DFT results

[HSE12] chalcopyrite MgSiAs2 (I-42d): volume = 23.1 Å³ per atom
[GGA-PBEsol] Cd3Hg2SeTe4 (Imm2): volume = 33.1 Å³ per atom
[GGA-PBEsol] fergusonite O4TaY (C2/c, monoclinic): volume = 12.1 Å³ per atom [experimental value: O4TaY (P2/c): volume = 12.22 Å³/atom (diffraction)]
[GGA-PBEsol] monoclinic Ba2Bi2Ge (C2/m, monoclinic): volume = 35.8 Å³ per atom